Calculated properties

| crystal | symmetry | case | functional | remark | result | measured |
|---|---|---|---|---|---|---|
| CdMg2O3 | I4/mmm | - | HSE06@PBE | - | calculated maximum gap around the Fermi energy 2.664 eV; calculated energy separation between the highest filled and lowest empty states 2.664 eV | - |
| GeMgO3 | Cm | gallium on the germanium site (6-fold site), sublattice concentration 1/6 | DFT (PBEsol) | doubtful | calculated maximum gap around the Fermi energy 1.192 eV | undoped GeMgO3 (Pbca): optical gap 5.68 eV (polycrystal, 295 K, diffuse reflectance) |
| ordered Ge0.75Si0.25O2 | Cmmm | neutral silicon antisite on the germanium site (site 1 of 2), simulation box of 24 atoms | HSEsol | - | calculated maximum gap around the Fermi energy 3.726 eV; calculated energy separation between the highest filled and lowest empty states 3.726 eV | - |
| C2SiTi | P3m1 | bismuth on the silicon site (site 1 of 3), 11.1% Bi substitution | DFT (PBEsol) | - | calculated maximum gap around the Fermi energy 0.823 eV; calculated energy separation between the highest filled and lowest empty states 0.000 eV | - |